Computed values

Q: What does HISS+SOC give for CdPbSe4Sn2 in C2/m?
A: The calculated bandgap is 0.63 eV.

Q: What does AM05 give for B20 nickel monosilicide (uniaxial strain ∥ [111]: -1.2%)?
A: The calculated bandgap is 0.00 eV.
Experimentally, unstrained NiSi (Pnma) has a band gap of 0 eV (a metal, no gap).

Task: estimate the GLLB-SC result for tetragonal YOF in P4/nmm (+3% shear strain between [110] and [001]).
Answer: calculated bandgap 8.72 eV
When unstrained YOF (R-3m) is measured, the band gap is 7.2 eV (powder).

Q: What does HISS give for In2YZn in P4/mmm?
A: The calculated bandgap is 0.00 eV.

Task: estimate the hybrid DFT (HSE06) result for GaVZr in P4/nmm (cell parameters taken from ZrVSi).
Answer: calculated bandgap 0.00 eV

Task: estimate the WC result for SnCd4Se5 in I-4 (+2% biaxial strain in the (001) plane).
Answer: calculated bandgap 1.25 eV

Task: estimate the HSE06+D3 result for lead tetrachloride (PbCl4) in I-42m (under 6 GPa).
Answer: calculated bandgap 2.60 eV

Task: estimate the MS2 result for CuMo2Rh in P4/mmm (cell parameters taken from Mo2IrRh).
Answer: calculated bandgap 0.00 eV

Q: What does PBEsol+D3 give for Cl6Cs2InLi in P-3m1?
A: The calculated bandgap is 3.46 eV.

Task: estimate the hybrid DFT (HSE06) result for Cd2SeTe in I-42d (under 0.5 GPa).
Answer: calculated bandgap 1.44 eV

Task: estimate the AM05 result for CaThF6 in Fm-3m.
Answer: calculated bandgap 7.13 eV

Task: estimate the hybrid DFT (HSE06) result for cubic magnesium hexafluorozirconate.
Answer: calculated bandgap 9.17 eV

Task: estimate the HSEsol result for NiAg5 in Cmmm.
Answer: calculated bandgap 0.00 eV

Task: estimate the hybrid DFT (HSE06) result for CdHg2MgSSe3 in Pm.
Answer: calculated bandgap 1.17 eV

Task: estimate the MS-B86bl result for OSc3Si in P4/mbm.
Answer: calculated bandgap 0.00 eV

Q: What does DFT (r2SCAN) give for ScPtRh2 in P4/mmm (at 10 GPa)?
A: The calculated bandgap is 0.00 eV.